DFT results

Formula, Symmetry, Case, Theory, Volume per atom [Å^3/atom], experimental value
ilmenite NaBiO3, R-3, at 3 GPa, PET-MAD-S 1.6 (machine-learned potential), 13.7, NaBiO3 (R-3) at ambient pressure: volume 14.30 Å³/atom (diffraction)
orthorhombic LiSiNO, Pca2_1, -, r2SCAN+D3(BJ)-ATM, 9.7, -
Ge5Si3, P3m1, +1% biaxial strain in the (0001) plane, DFT-LDA, 21.6, -
monoclinic ordered SnS0.5Te0.5, Pm, under biaxial strain of -1.5% in the (010) plane, PET-OMAD-S (machine-learned potential), 28.5, -